## RuO$_2$ (Pa$\bar{3}$)
HSEsol results
elastic constant C$_{33}$: 484 GPa
elastic constant C$_{44}$: 199 GPa
elastic constant C$_{66}$: 199 GPa
experimental value: C44 = 144 GPa (Brillouin scattering)

## BiSeI (Pnma), geometry optimized at the r²SCAN+rVV10 level
G₀W₀@PBE results
computed lowest direct bandgap: 2.18 eV
experimental value: BiSeI (Pnma): smallest direct gap = 1.39 eV (film, room-temperature photoluminescence peak)

## In$_2$Te$_3$ (Imm2)
r2SCAN+D4 results
E$_{form}$: -0.43 eV atom⁻¹
experimental value: In2Te3 (F-43m): formation enthalpy = -47 kcal/mol (298 K)

## Nb$_2$SnC MAX phase
r2SCAN results
G$_{iso}$: 83.3 GPa
Poisson's ratio of a randomly oriented polycrystal: 0.289
elastic constant C$_{11}$: 260 GPa
elastic constant C$_{12}$: 103 GPa
elastic constant C$_{33}$: 266 GPa
elastic constant C$_{44}$: 106 GPa